DFT results

Calculations on Si₂CGe in P3m1 with PBEsol yield a mean atomic volume of 15 Å³ per atom.

With PBE, we obtain for Fe₆CuNi in P4/mmm a mean atomic volume of 12 Å³ per atom.

Calculations on Zr₂Ag in I4/mmm with PET-MAD-S 1.6 (machine-learned potential) yield a mean atomic volume of 21 Å³ per atom. In the lab, it shows a volume of 21.08 Å³/atom (diffraction).

With PBEsol, we obtain for LuScSi₂O₇ in C2 (-1.5% isotropic strain within the (001) plane) a mean atomic volume of 12 Å³ per atom.

Calculations on 3C-gallium monophosphide with r²SCAN yield a mean atomic volume of 20 Å³ per atom. As measured, GaP (F-43m) has a volume of 20.24 Å³/atom (diffraction).

With SevenNet-0 (machine-learned potential), we obtain for Ag₃AsO₃ in R3c (-1% isotropic strain within the (0001) plane) a mean atomic volume of 14 Å³ per atom.

With SevenNet-l3i5 (machine-learned potential), we obtain for Mg₂GeSiN₄ in Pc (uniaxially strained by +1.5% along [001]) a mean atomic volume of 12 Å³ per atom.

Calculations on Hf₄N₃ in I4/mmm with SevenNet-l3i5 (machine-learned potential) yield a mean atomic volume of 13 Å³ per atom.